With evGW@r2SCAN, we obtain for B20 RuGe in P213 (+2% uniaxial strain along [111]) (remark: doubtful) a computed band gap of 0.29 eV. Experimentally, unstrained RuGe (B20 cubic, P213) has a band gap of 0.15 eV (ceramic, electrical resistivity). With r2SCAN+D3(BJ), we obtain for trigonal ZrV3S5Te3 in P3m1 a computed band gap of 0.00 eV. Calculations on tetragonal BaCsP in P4/nmm with LDA (remark: doubtful: it includes the strain energy of another functional's geometry) yield an energy of formation of -0.69 eV/atom. Calculations on Heusler AlCo2Ta (-2.25% uniaxial strain along [110]) with PBEsol (remark: without LO-TO splitting) yield a top optical phonon of 344 cm-1. Calculations on monoclinic Na2CN2 in C2/m with HSE06 yield an energy of formation of -0.49 eV/atom. With N12, we obtain for LiNbOsGe in F-43m (remark: without LO-TO splitting) a top optical phonon of 444 cm-1. Calculations on orthorhombic GdBr2I in Cmcm with MVS yield a computed band gap of 2.51 eV. With LDA, we obtain for rhombohedral VLa2CaO6 in R-3 a computed band gap of 0.00 eV.